Benchmark for CsAsF4 (P21)

Volume. Experiment gives 21.10 Å³/atom (diffraction). Calculations give 20.89 Å³/atom with r2SCAN, 22.83 Å³/atom with PBE and 22.18 Å³/atom with PBE0.